Simulation summary

Within HSE06 hybrid DFT, rhombohedral PaV$_3$O$_6$ in R3, no. 146 is found to have a theoretical E$_g$ of 1.23 eV. orthorhombic Li$_2$NbO$_3$ in Immm, no. 71 was studied in r2SCAN meta-GGA, where its volume per atom equals 9.2 Å^3/atom. CsTe4 in Pbcm was studied in r²SCAN+rVV10, where its formation energy equals -0.45 eV atom⁻¹. Within r²SCAN+rVV10, the (11-20) facet of trigonal Cd$_5$Se$_4$S in P3m1, no. 156 is found to have an E$_{vac}$ − E$_{VBM}$ of 6.08 eV. double perovskite LiLa$_2$NbO$_6$ was studied in HSE06 hybrid DFT, where its net magnetic moment μ equals 0.00 μB per atom. Within r2SCAN meta-GGA, Gd3Ni6Ga2 in Im-3m is found to have a volume per atom of 15.9 Å^3/atom. Within r2SCAN meta-GGA, the (121) surface of YInS3 in Pnma is found to have a surface energy σ of 0.54 J m⁻². orthorhombic MgGaF$_5$ in C222$_1$, no. 20 was studied in r²SCAN+rVV10, where its net magnetic moment μ equals 0.00 μB per atom. Within PBEsol+DMFT at 600 K, LiFe2F6 in P42nm is found to have a share of a single magnetic ion species in the poorer gap edge's states by dynamical mean field theory (DMFT) of 93 %. Within r²SCAN+rVV10, LaBi in Fm-3m is found to have a volume per atom of 36.4 Å^3/atom. NaInTe2 in Ibam was studied in HSE06 hybrid DFT, where its theoretical minimum direct band gap equals 1.71 eV and its density ρ equals 5.08 g/cm3. Within diffusion Monte Carlo on cohesion (with LDA's fixed nodes, against r²SCAN+rVV10), tetragonal Ca(PF$_6$)$_2$ in P-4m2, no. 115 is found to have a DMC correction to the cohesive energy of -0.07 eV atom⁻¹. Within r2SCAN meta-GGA, μ-Ta$_7$Fe$_6$ is found to have a formation energy of -0.09 eV atom⁻¹. The (110) facet of tetragonal TaGa$_3$ in I4/mmm, no. 139 was studied in r2SCAN meta-GGA, where its surface energy σ equals 1.27 J m⁻². monoclinic Al$_2$S$_3$ in Cc, no. 9 was studied in r²SCAN+rVV10, where its volume per atom equals 21.4 Å^3/atom. monoclinic Ca$_5$Si$_2$N$_6$ in C2/c, no. 15 was studied in r2SCAN meta-GGA, where its net magnetic moment μ equals 0.00 μB per atom. Within G0W0 from r²SCAN, monoclinic Mn$_3$Ga$_2$O$_8$ in C2/m, no. 12 (start: r²SCAN) is found to have a r2SCAN+G0W0 band gap of 2.70 eV, a minimum spin-conserving direct band gap (r2SCAN+G0W0) of 2.75 eV, a CBM exchange splitting ΔE$_{ex}$ (G₀W₀/r²SCAN) of 0.00 eV and a VBM spin splitting from G0W0 with an r2SCAN starting point of 0.00 eV. geikielite (MgTiO3) in R-3 was studied in r2SCAN meta-GGA, where its volume per atom equals 10.2 Å^3/atom. Experimentally, MgTiO3 (R-3) has a volume of 10.25 Å³/atom (diffraction). orthorhombic TiSe in Pnma, no. 62 was studied in r2SCAN meta-GGA, where its volume per atom equals 17.6 Å^3/atom. Experiment gives it a volume of 17.56 Å³/atom (diffraction). monoclinic YAl$_3$O$_6$ in C2/c, no. 15 was studied in r2SCAN meta-GGA, where its formation energy equals -3.45 eV atom⁻¹. NaIr(SO4)2 in C2/m was studied in HSE06 hybrid DFT, where its theoretical E$_g$ equals 3.76 eV. rhombohedral Ba$_2$AsCl in R-3m, no. 166 was studied in diffusion Monte Carlo on cohesion (with LDA's fixed nodes, against r²SCAN+rVV10), where its DMC correction to the cohesive energy equals -0.22 eV atom⁻¹. Within G0W0 from r²SCAN (with r²SCAN's spin-orbit coupling added), monoclinic Ba$_4$SnS$_5$ in Cm, no. 8 is found to have a theoretical lowest direct G₀W₀ quasiparticle gap including SOC of 2.88 eV and a theoretical difference between the direct and fundamental band gaps (G0W0+SOC) of 0.44 eV. Within HSE06 hybrid DFT, AgMgGaSe3 in Cc is found to have a theoretical E$_g$ of 2.14 eV.